In experiments on MnNiGa (P63/mmc), the bulk modulus is 93.7 GPa (hexagonal, low-pressure, 300 K, synchrotron powder XRD in diamond anvil cell). r2SCAN predicts that hexagonal MnNiGa (P63/mmc) has a bulk modulus of 139 GPa.
r2SCAN gives NASICON-type caesium zirconium phosphate a hole self-trapping energy of 0.876 eV and a depth of the self-trapped hole's level of 2.34 eV.